First-principles data

Crystal & Space group & System & Theory & Calculated E$_g$ [eV] & experimental value \\
\hline
orthorhombic Co1 Ge4 Hf2 Ti1 V4 & #38 & - & PBEsol+DMFT & 0.00 & - \\
orthorhombic Cd1 S2 Se1 Zn2 & #21 & +1% biaxial strain parallel to (001) & DFT (PBEsol) & 0.77 & - \\
hexagonal MgRh$_5$ intermetallic & #189 & -1% biaxial strain parallel to (0001) & HSE03 & 0.00 & - \\
Zn2Hg3Te5 & I-4m2 & - & optB86b-vdW+U & 0.00 & - \\
cubic TiMnCoSn intermetallic & #216 & - & mBEEF & 0.34 & - \\
B11 TiAg & #129 & applied [100]–[001] shear of +3.6% & DFT (PBEsol) & 0.00 & - \\
cubic As1 Cs2 F6 Rb1 & #225 & under uniaxial strain of -0.8% in the [110] direction & DFT (PBEsol) & 4.41 & - \\
tetragonal rubidium thallium chloride Rb$_3$TlCl$_4$ & #139 & +3% biaxial strain parallel to (100) & mTASK & 6.29 & - \\
AlN & F-43m & - & HSE06 hybrid DFT & 4.55 & band gap = 5.34 eV (zincblende) \\
B2 TiCo & #221 & +2% biaxial strain parallel to (110) & DFT (PBEsol) & 0.00 & unstrained TiCo (Pm-3m): band gap = 0 eV (a metal, no gap) \\
monoclinic VF$_5$ (vanadium(V) fluoride) & #9 & at p = 1.5 GPa & DD-r²SCANH & 8.06 & - \\
wurtzite gallium monophosphide & #186 & at p = 1 GPa & GW (G₀W₀@PBE) & 2.06 & GaP (P63mc): band gap = 2.19 eV (nanostructure, film, 10 K, photoluminescence excitation) \\
orthorhombic WRuCu$_2$ intermetallic & #63 & - & HSE06 hybrid DFT & 0.00 & - \\
hexagonal YAu$_4$Sn intermetallic & #191 & - & HSE06 hybrid DFT & 0.00 & - \\
rhombohedral tin lead silicide Sn$_6$PbSi$_3$ & #160 & - & HSE12 & 0.00 & - \\
tetragonal TaZn$_2$ intermetallic & #139 & - & HSE06 hybrid DFT & 0.00 & - \\
gamma-trigermanium tetranitride & - & under uniaxial strain of +2% in the [001] direction & GW (G₀W₀@HSE06) & 3.45 & - \\
triclinic ordered Hf$_{0.5}$Zr$_{0.5}$Ti$_4$Mn & #2 & - & r2SCAN meta-GGA & 0.00 & - \\
tetragonal lead zirconium oxide Pb$_4$Zr$_3$O$_{10}$ & #139 & using the Ba$_4$Zr$_3$O$_{10}$ cell parameters & HISS & 3.58 & - \\
YSc2AlN4 & Pm & - & HSE06 hybrid DFT & 2.83 & - \\
rhombohedral As1 B2 N1 & #160 & using the B$_2$NP cell parameters & r2SCAN meta-GGA & 0.00 & - \\
monoclinic ordered InTa$_{0.5}$Nb$_{0.5}$O$_4$ & #3 & - & DFT (PBEsol) & 3.38 & - \\
ZnO2 & Pa-3 & - & RS-DDH & 5.46 & ZnO2 (Pa-3): band gap = 4.5 eV (nanostructure, optical measurement) \\
monoclinic francium bromide FrBr$_2$ & #12 & - & HSE06 hybrid DFT & 3.20 & - \\